DFT results

formula, space group, case, observed, functional, remark, result
rhombohedral Al₄Ga₃P₅As₂, #160, -, -, PET-OMat-S (machine-learned potential), -, volume per atom 21.6 Å³/atom
tetragonal ordered LiTa₀.₅Nb₀.₅O₃, #83, at 20 GPa, -, MS2, doubtful, direction-averaged hole mass mh (harmonic mean) 0.728 m_0
NiO, -, "sheet, -1.5% biaxial strain in its plane", -, PBEsol, -, work function φ 4.86 eV
gamma-InSe, R3m, -, C33 = 36 GPa, PBE+D3(BJ), -, single-crystal elastic constant C33 34.58 GPa; single-crystal elastic constant C44 10.48 GPa
ordered Zr₀.₅Ti₀.₅SnS₄, -, "2D sheet, ε_biax = +0.75% in plane", -, PBE, -, effective mass of electrons 0.99 m_0
tetragonal Sr₂TiPbO₆, #123, -, -, revPBE, -, effective mass of electrons 0.27 m_0
Sb2PCl2I, -, sheet, -, r2SCAN, -, electron affinity (EA) 3.97 eV
hexagonal HfSiC₂, #186, "biaxially strained by +1.5% in the (101̄0) plane, cell otherwise fixed", -, r2SCAN, -, calculated band gap 1.35 eV
orthorhombic Y₅VCu₅, #63, -, -, PBE, -, formation energy per atom -0.14 eV atom⁻¹
monoclinic As₄P₃Cl₃, #7, "(001) biaxial strain, ε = +2.25%", -, PET-OMAD-S+D3(BJ) (machine-learned potential), -, volume per atom 22.3 Å³/atom
ThPd2Si2, I4/mmm, -, -, r2SCAN, -, volume per atom 17.8 Å³/atom
BeCdSi2P4, I-4, at 4 GPa, -, PET-OMat-S (machine-learned potential), -, volume per atom 18.3 Å³/atom
trigonal HfSnNbS₆, #156, -, -, LDA, -, density of states within about 0.2 eV of the Fermi energy 0.280 states/eV per atom
cubic perovskite PbMoO₃, -, -, a = 3.999 Å (neutron powder diffraction at room temperature), PBE, -, ρ_calc 8.991 g/cc; average nearest-neighbor distance ⟨dNN⟩ 2.175 angstrom; unit-cell edge length a 4.018 angstrom; mean Pb-site bond distance (CN = 12) 2.841 angstrom
monoclinic ZnV₂O₆, #5, -, -, r2SCAN, -, direction-averaged hole mass mh (harmonic mean) 2.479 m_0
CaCl2, Fm-3m, -, -, PBE, -, direction-averaged hole mass mh (harmonic mean) 0.983 m_0
tetragonal Ga₂AlSb₃, #119, "(001) biaxial strain, ε = -1%", -, PBEsol, without LO-TO splitting, highest Γ-point phonon frequency 333 1/cm
tetragonal ordered In₀.₅Ga₀.₅Se, #123, -, -, PBE, -, volume per atom 23.9 Å³/atom
TaNbAsP, Imm2, -, -, PET-OMat-S (machine-learned potential), -, volume per atom 16.9 Å³/atom
Pd8Ge3Si5, Cm, -, -, PBEsol, -, density of states within about 0.4 eV of the Fermi energy 0.268 states/eV per atom
orthorhombic STiO₄, #65, -, -, PBEsol, doubtful: the gap is so narrow that the bands may be crossed or inverted, calculated minimum direct band gap 0.730 eV
hexagonal MoReSe₄, #187, -, -, rev-vdW-DF2, -, density of states within about 0.2 eV of the Fermi energy 0.592 states/eV per atom; spin polarization P close to the Fermi level 9.97 %; maximum atom-resolved spin moment 0.285 μ_B
rhombohedral PbGa₅P₄, #160, -, -, GFN1-xTB (tight binding), -, frequency of the lowest Γ-point optical mode (negative values denote imaginary frequencies) 26.94 1/cm
cubic NbN, -, -, "shear modulus = 165 GPa (Voigt average of elastic constants measured by neutron scattering), Young's modulus = 360 GPa (cubic, 298 K), C11 = 608 GPa (295 K, neutron scattering), C12 = 134 GPa (295 K, neutron scattering), C44 = 117 GPa (295 K, neutron scattering)", AM05, -, density of states within about 0.2 eV of the Fermi energy 0.501 states/eV per atom; GH 126.1 GPa; Hill-averaged Young's modulus 336.0 GPa; single-crystal elastic constant C11 695.3 GPa; single-crystal elastic constant C12 154.1 GPa; single-crystal elastic constant C44 71.31 GPa